{"compound": "U3ReO12", "space_group": "Im-3m", "system": "+0.75% biaxial strain in the (110) plane", "method": "PET-OMat-S (machine-learned potential)", "average volume per atom [Å^3/atom]": 17.2}
{"compound": "Bi2Ge3O9", "space_group": "P6_3/m", "system": "+0.5% biaxial strain in the (0001) plane", "measured": "unstrained Bi2Ge3O9 (P63/m): volume = 14.86 Å³/atom (diffraction)", "method": "PET-OMat-S+D3(BJ) (machine-learned potential)", "average volume per atom [Å^3/atom]": 15.2}
{"compound": "Hf3PtS7Se", "space_group": "P3m1", "method": "HSE06+D3(BJ)", "average volume per atom [Å^3/atom]": 20.3}
{"compound": "Pd5Ag2Te", "space_group": "I4mm", "system": "+1.2% uniaxial strain along [001]", "method": "PBEsol", "average volume per atom [Å^3/atom]": 16.1}
{"compound": "ZnSnSCl2", "space_group": "Cmcm", "system": "+0.8% uniaxial strain along [001]", "method": "r2SCAN+rVV10", "average volume per atom [Å^3/atom]": 22.4}
{"compound": "NbOBr2", "space_group": "C2/m", "method": "rev-vdW-DF2", "average volume per atom [Å^3/atom]": 22.8}
{"compound": "Ni2MnGa", "space_group": "I4/mmm", "system": "at 5 GPa", "method": "PBEsol", "average volume per atom [Å^3/atom]": 11.3}
{"compound": "AuAg4CuSn4", "space_group": "Pm", "system": "-0.5% biaxial strain in the (100) plane", "method": "SevenNet-l3i5 (machine-learned potential)", "average volume per atom [Å^3/atom]": 22.0}
{"compound": "PuIn3", "space_group": "Pm-3m", "method": "PBEsol", "remark": "not the ground state", "average volume per atom [Å^3/atom]": 24.0}
{"compound": "Hf2VC2N", "space_group": "Imm2", "method": "r2SCAN+SOC", "average volume per atom [Å^3/atom]": 11.2}
{"compound": "BaFeRhO6", "space_group": "P312", "system": "at 1.5 GPa", "method": "LDA", "average volume per atom [Å^3/atom]": 13.1}
{"compound": "TiPdHg2", "space_group": "P4/mmm", "method": "PBEsol", "remark": "not the ground state", "average volume per atom [Å^3/atom]": 17.9}
{"compound": "In3S4", "space_group": "Cmmm", "measured": "In3S4 (Fd-3m): volume = 22.02 Å³/atom (diffraction)", "method": "PET-MAD-S 1.6 (machine-learned potential)", "average volume per atom [Å^3/atom]": 22.7}
{"compound": "AlSbSe2Te", "space_group": "P3m1", "method": "vdW-DF3-opt2", "average volume per atom [Å^3/atom]": 25.8}
{"compound": "SrCuO2", "space_group": "Cmcm", "system": "+2% uniaxial strain along [010]", "method": "PBEsol", "remark": "doubtful", "average volume per atom [Å^3/atom]": 13.2}
{"compound": "Ba4Sr3MgGe4", "space_group": "Pm", "system": "+0.75% biaxial strain in the (001) plane", "method": "MACE-MPA-0+D3(BJ) (machine-learned potential)", "average volume per atom [Å^3/atom]": 33.4}
{"compound": "MoTa2W5", "space_group": "Pm", "method": "EAM (force field)", "average volume per atom [Å^3/atom]": 16.3}
{"compound": "FePd4Ni4", "space_group": "C2/m", "method": "r²SCAN", "average volume per atom [Å^3/atom]": 12.8}
{"compound": "MgPtNiIn", "space_group": "F-43m", "system": "+1% uniaxial strain along [111]", "method": "PET-OMAD-S (machine-learned potential)", "average volume per atom [Å^3/atom]": 15.5}
{"compound": "CrNi2Ga", "space_group": "P4/mmm", "method": "LDA", "average volume per atom [Å^3/atom]": 11.3}
{"compound": "CaCo3CuB", "space_group": "P6/mmm", "method": "PET-OMat-S (machine-learned potential)", "average volume per atom [Å^3/atom]": 12.7}
{"compound": "C18H19Br2FeN6O3S2", "space_group": "Cc", "method": "rVV10", "average volume per atom [Å^3/atom]": 11.2}
{"compound": "SrCa3Pt2Pd", "space_group": "R-3m", "system": "R-3m order with 50% unlike pairs", "method": "PBEsol", "average volume per atom [Å^3/atom]": 24.2}
{"compound": "HfZrNbN2", "space_group": "R3m", "method": "PBEsol", "average volume per atom [Å^3/atom]": 13.2}